formula	space group	functional	remark	result	lab value
ordered Cd0.5Hg0.5Se	P-4m2	Stillinger-Weber (force field)	-	shear modulus (VRH average) 24.59 GPa; E_VRH 63.81 GPa; structural energy difference relative to the P3m1 form -0.05 meV/atom; VRH Poisson's ratio 0.298; longitudinal wave speed c_L in a polycrystal 3.491 km/s; aggregate shear-wave velocity V_S 1.874 km/s	-
Al	Fm-3m	MACE-MPA-0 (machine-learned potential)	-	shear modulus (VRH average) 27.56 GPa; E_VRH 74.33 GPa; elastic stiffness coefficient c11 115.0 GPa; elastic stiffness coefficient c12 65.07 GPa; elastic stiffness coefficient c44 29.42 GPa	shear modulus = 25 GPa (approximate), Young's modulus = 70 GPa (fcc), C11 = 108 GPa (fcc, single crystal, 298 K), C12 = 60.41 GPa (single crystal, 300 K), C44 = 28 GPa (single crystal, 300 K)
ZrMoN2	P-3m1	SevenNet-l3i5 (machine-learned potential)	-	shear modulus (VRH average) 87.46 GPa; E_VRH 241.3 GPa; elastic stiffness coefficient c11 411.2 GPa; elastic stiffness coefficient c12 239.7 GPa; elastic stiffness coefficient c13 320.6 GPa; elastic stiffness coefficient c33 496.6 GPa	-
ordered MgSe0.75Te0.25	P3m1	SevenNet-0+D3(BJ) (machine-learned potential)	-	shear modulus (VRH average) 17.28 GPa; E_VRH 46.26 GPa; elastic stiffness coefficient c11 77.12 GPa; elastic stiffness coefficient c12 39.39 GPa; elastic stiffness coefficient c13 33.02 GPa; elastic stiffness coefficient c33 67.25 GPa	-
ordered InSe0.5S0.5	P-6m2	PET-OMAD-S+D3(BJ) (machine-learned potential)	-	shear modulus (VRH average) 18.32 GPa; E_VRH 47.36 GPa; elastic stiffness coefficient c11 73.62 GPa; elastic stiffness coefficient c12 30.69 GPa; elastic stiffness coefficient c13 19.38 GPa; elastic stiffness coefficient c33 60.22 GPa	-
CdHg2S3	C222	MACE-MPA-0 (machine-learned potential)	-	shear modulus (VRH average) 14.95 GPa; E_VRH 40.74 GPa	-
PtS2	P-3m1	MACE-MPA-0+D3(BJ) (machine-learned potential)	doubtful: it relaxed to a cell whose proportions differ from the given one's by over 8%	shear modulus (VRH average) 27.08 GPa; E_VRH 69.01 GPa; elastic stiffness coefficient c11 190.1 GPa; elastic stiffness coefficient c12 77.07 GPa; elastic stiffness coefficient c13 29.27 GPa; elastic stiffness coefficient c33 26.63 GPa	-
Fe3CoPdAu	Amm2	PET-OMat-S (machine-learned potential)	-	shear modulus (VRH average) 66.01 GPa; E_VRH 168.9 GPa	-